Simulation summary

## ScSe₃Y in P2₁/m
HSE12 results
computed smallest valence-to-conduction band gap at the same k-point: 2.008 eV

## Ba₂O₅Sc₂ in P4/mmm
mBEEF results
computed smallest valence-to-conduction band gap at the same k-point: 2.179 eV

## FOP in P2₁, +2.4% strain applied along the [001] axis
revM06 results
computed smallest valence-to-conduction band gap at the same k-point: 7.411 eV

## LiRhSe₂ in R-3m
HSE results
computed smallest valence-to-conduction band gap at the same k-point: 1.884 eV

## O₈SSeTe₂ in Cm
HSE results
computed smallest valence-to-conduction band gap at the same k-point: 4.347 eV

## I₄InNa₂Tl in Imma
HSE results
computed smallest valence-to-conduction band gap at the same k-point: 3.355 eV
m_h* (harmonic average over directions): 1.321 mₑ

## Zr2SOH2Br2 in Pm, +1.2% shear strain between [100] and [010]
DD-r2SCANH results
computed smallest valence-to-conduction band gap at the same k-point: 3.947 eV
median energy of optical transitions: 7.208 eV

## NaLiZnS2 in P3m1, +0.75% biaxial strain in the (0001) plane
HSE12 results
computed smallest valence-to-conduction band gap at the same k-point: 3.341 eV
m_h* (harmonic average over directions): 0.760 mₑ
lab value: unstrained NaLiZnS2 (alloy, P-3m1): band gap 3.41 eV (UV-Vis transmission)

## GeS₄Si in I-4, biaxially strained by -2% in the (100) plane
MS1 results
computed smallest valence-to-conduction band gap at the same k-point: 3.260 eV

## Xe in Im-3m, [001], [110] shear strain component = +2.4%
DSH results
computed smallest valence-to-conduction band gap at the same k-point: 10.26 eV
lab value: unstrained Xe (fcc, Fm-3m): band gap 9.3 eV

## alpha-CF₄ in C2/c, under 1.5 GPa
DFT-LDA results
computed smallest valence-to-conduction band gap at the same k-point: 12.15 eV

## chalcopyrite BCuSe₂, under 3 GPa
MS-PBEl results
computed smallest valence-to-conduction band gap at the same k-point: 1.578 eV

## Al₃AsS₃ in Cm
sX-LDA results
computed smallest valence-to-conduction band gap at the same k-point: 1.878 eV
median energy of optical transitions: 6.421 eV

## Al₅As₄InP₂ in P3m1, -1.5% (0001) biaxial strain, out-of-plane dimension fixed
PBEsol+SOC results
computed smallest valence-to-conduction band gap at the same k-point: 1.085 eV

## CaO₆RaSbSc in F-43m
MVS results
computed smallest valence-to-conduction band gap at the same k-point: 4.863 eV

## Na2H16SO12 in P-1, +2.25% biaxial strain in the (001) plane, other dimensions held
HSE06+D3 results
computed smallest valence-to-conduction band gap at the same k-point: 6.927 eV

## WCl3Br in C2/m, at 0.5 GPa
HSE06+D3 results
remark: doubtful
computed smallest valence-to-conduction band gap at the same k-point: 1.361 eV

## La₂O₄RbTl in P-6m2
HSE results
computed smallest valence-to-conduction band gap at the same k-point: 3.098 eV

## Br₂Cl₂MgRb₂ in I4/mmm
r²SCAN results
computed smallest valence-to-conduction band gap at the same k-point: 5.196 eV

## Ge₂SbScTe₅ in P3m1, biaxially strained by +2% in the (0001) plane
evGW0@PBEsol results
computed smallest valence-to-conduction band gap at the same k-point: 0.664 eV

## Ag₂BaGeS₃Se in P2₁
r²SCAN results
computed smallest valence-to-conduction band gap at the same k-point: 0.962 eV

## Mg₂O₆PY in R3
HSE results
computed smallest valence-to-conduction band gap at the same k-point: 6.905 eV
m_h* (harmonic average over directions): 5.827 mₑ

## Mg2LaTaO6 in R-3, at 10 GPa
HSE results
computed smallest valence-to-conduction band gap at the same k-point: 6.027 eV
median energy of optical transitions: 10.66 eV

## anatase-type O₂Zr in I4₁/amd
HSE results
computed smallest valence-to-conduction band gap at the same k-point: 5.827 eV
lab value: O2Zr (monoclinic, P21/c): smallest direct gap 5.3 eV (electron energy loss spectroscopy)

## C₇H₆N₄O in P-1
vdW-DF-C09 results
computed smallest valence-to-conduction band gap at the same k-point: 2.178 eV

## CdCl₄Ge in C2/m, lattice fixed to that of CdGeBr₄
HSE results
computed smallest valence-to-conduction band gap at the same k-point: 4.386 eV

## C3H6Cl6Si3 in P-1, at 1 GPa
rVV10 results
computed smallest valence-to-conduction band gap at the same k-point: 5.093 eV

## C₁₈H₁₂P₄ in P-1, under 2 GPa
HSE06+D3 results
computed smallest valence-to-conduction band gap at the same k-point: 0.986 eV

## Cl₃F₃GeSi in C2/m
rVV10 results
computed smallest valence-to-conduction band gap at the same k-point: 4.277 eV

## AgCNO in R3m, lattice fixed to that of NaNCO
DD-RSH-CAM results
computed smallest valence-to-conduction band gap at the same k-point: 5.221 eV

## PbS₂Zn in P3m1, under 2 GPa
HSE06@PBE results
computed smallest valence-to-conduction band gap at the same k-point: 2.079 eV

## NaNCO in Cm
r2SCAN+rVV10 results
computed smallest valence-to-conduction band gap at the same k-point: 5.172 eV